At the SevenNet-l3i5 (machine-learned potential) level, the tetragonal O2Zr (100) surface (5.4 Å thick film) shows a surface energy of 1.53 J/m2. Experiment gives O2Zr (tetragonal, P42/nmc) a mean surface energy of 0.9 J/m² (powder, nanostructure, surface enthalpy, nanocrystalline, area from XRD crystallite size, oxide melt solution calorimetry). At the DFT (PBEsol) level, neutral V_Ga (site 4 of 4) in AlAs3Ga2 [P1] (24-atom supercell, referenced to the pure elements) (remark: doubtful) shows a formation energy of 3.29 eV. At the WC level, monoclinic HfO2 [P21/c] shows a calculated widest gap near the Fermi level of 3.862 eV and a calculated gap between filled and empty levels of 3.862 eV. In the lab, it shows a band gap of 5.7 eV (monoclinic). At the r2SCAN+D3(BJ) level, a neutral Sb vacancy (next to 2 Se and 4 Te) in Sb4Se3Te3 [P-1] (30-atom cell) shows a mean outward shift of the defect site's first shell of neighbours of -0.013 Å and a largest shift of a host atom of 0.252 Å. At the DFT (PBE) level, CMoSTi [P-6m2] (remark: without LO-TO splitting) shows a highest zone-center phonon frequency of 649 cm-1. At the DFT (PBEsol) level, AuGa [Pnma] shows a density of states within about 0.2 eV of the Fermi level of 0.268 states/eV per atom. According to HSE06 hybrid DFT, the NaCl-type BrNa (110) surface (8.4 Å thick film) has an electron affinity of 2.02 eV. In the lab, BrNa (Fm-3m) shows an electron affinity of 0.4 eV (experimental parameter quoted from the review by Poole et al.). At the DFT (PBE) level, the cubic CTi (001) surface (6.4 Å thick film) shows a work function of 4.44 eV. When it is measured, the work function is 3.8 eV ((001) face, experiment quoted from Oshima et al.).